DFT results

DFT (PBEsol) gives güggenite (MgCu2O3) a calculated band gap of 0.00 eV. In the lab, it shows a band gap of 1.0 eV.
LAK gives SnGe2SiSe8 (space group P-4) (-1% biaxial strain in the (100) plane) a calculated band gap of 2.36 eV.
r2SCAN meta-GGA predicts that pyrite-type GeN2 (space group Pa-3) (biaxial ε_∥ = +0.5%, (001) plane) has a calculated band gap of 2.82 eV.
r2SCAN meta-GGA gives Cu6InSn (space group P-6m2) (on the lattice of Ag6InSn) a calculated band gap of 0.00 eV.
DFT (PBEsol) gives ZrAgGe (space group P4/nmm) (using the ZrCuGe cell parameters) a calculated band gap of 0.00 eV.
sX-LDA gives ScSi2 (scandium disilicide) (space group Cmcm) a calculated band gap of 0.00 eV.
DFT (PBEsol) predicts that Zr2CoNi3Ge3 (space group Amm2) (biaxial ε_∥ = -1%, (001) plane) has a calculated band gap of 0.00 eV.
DFT-LDA predicts that CdTeSe2 (space group C2/m) has a calculated band gap of 0.00 eV.